First-principles data

ordered In0.6Ga0.4P0.4Sb0.6 (#5), biaxially strained by -1.6% in the (010) plane | r2SCAN+D3(BJ) | strain energy: 4.041 meV/atom | mean in-plane stress σ_∥ (positive = tensile): -1.464 GPa
Mo2RuNi (P4/mmm) | r2SCAN+rVV10 | DOS near E_F (about ±0.2 eV): 0.581 states/eV per atom | mean carrier speed at the Fermi energy: 5.298 10⁵ m/s | isotropically averaged Drude plasma energy: 6.499 eV | bare in-plane plasma frequency ω_p,ab: 6.467 eV | c-axis unscreened plasma energy: 6.562 eV | directionally averaged resistivity–mean free path product: 7.422 10⁻¹⁶ Ω m²
TaSeS (P2/m) | rVV10 | formation energy per atom: -0.93 eV per atom
ordered MgS0.6Se0.2Te0.2 (#44) | r2SCAN meta-GGA | crystallographic density D_x: 2.779 g cm⁻³ | average nearest-neighbor distance ⟨d_NN⟩: 2.513 Å | lattice constant a: 4.176 Å | b-axis length: 4.176 Å | lattice parameter c: 29.07 Å | average nearest-neighbor distance at the 4-coordinate Mg site: 2.548 Å
ordered BeZnTe0.5Se1.5 (#6), biaxially strained by +1% in the (100) plane | HSE06 hybrid DFT | theoretical bandgap: 2.31 eV
NaBrCl2 (#194) | r2SCAN meta-GGA | hole effective mass m_h* harmonically averaged over directions: 2.099 m_0
HfMo2Se2Te4 (P-6m2) | rVV10 (remark: without LO-TO splitting) | highest Γ-point phonon frequency: 265 1/cm
Al2B2AsP3 (#6) | r2SCAN meta-GGA | hole effective mass m_h* harmonically averaged over directions: 0.417 m_0 | highest zone-center phonon frequency of the computed cell: 691.2 1/cm | E_mix (ref. AlBP2 and AlBAs2, both Pmn21): -16.09 meV/atom
Lu4NO3 (#221), keeping the Sc4NO3 lattice | OFR2 | DOS near E_F (about ±0.2 eV): 0.218 states/eV per atom
CdZrN2 (R-3m) | WC | electron effective mass: 0.82 m_0
AgAl4LaS8 (#160) | DFT (PBEsol) | electron effective mass: 0.35 m_0
Ag2Ba2SeTeH2 (#99), keeping the Ba2Ag2SeTeF2 lattice | HSE06 hybrid DFT | average nearest-neighbor distance ⟨d_NN⟩: 2.753 Å | average nearest-neighbor distance at the 4-coordinate H site: 2.683 Å
Rb2CsKAg4Te4 (C2/m) | HSE06 hybrid DFT | crystallographic density D_x: 5.006 g cm⁻³ | average nearest-neighbor distance ⟨d_NN⟩: 3.122 Å | lattice constant a: 22.66 Å | b-axis length: 4.828 Å | lattice parameter c: 8.372 Å | β (conventional cell): 111.5 degrees
In5Sn (C2/m) | DFT (PBEsol) | volume: 25.8 Å3/atom
SnZrBa2O6 (#123) | vdW-DF3-opt2 | theoretical minimum direct energy gap: 2.645 eV [observed: BaZr0.5Sn0.5O3 (alloy, Pm-3m): band gap 4.2 eV (UV-vis diffuse reflectance at room temperature)]
InTiHf2C (#123) | SG4 | volume: 16.9 Å3/atom
Sr2NaSbO (#123) | ωB97X | theoretical minimum direct energy gap: 5.132 eV
In2Sr2O5 (#12) | r2SCAN+D3(BJ)-ATM | theoretical minimum direct energy gap: 2.549 eV
NiAg2W (#123) | HSE06 hybrid DFT | formation energy per atom: 0.96 eV per atom
SnCeO4 (#123) | RPA@r2SCAN | E_mix (ref. CeO2 and SnO2, both Fm-3m): 142.3 meV/atom
ordered HgTeSe1.5S0.5 (#8) | HLE16 | theoretical bandgap: 0.61 eV
Zn3Cd3S2Se4 (#156) | PET-OMat-S (machine-learned potential) | bulk modulus B_0: 52 GPa
Hf3Sr2O8 (#12), at 4.5 GPa | DFT (PBEsol) (remark: without LO-TO splitting) | highest Γ-point phonon frequency: 671 1/cm
Zn2Lu2AsSbO2 (#99) | HSE06 hybrid DFT | theoretical bandgap: 0.96 eV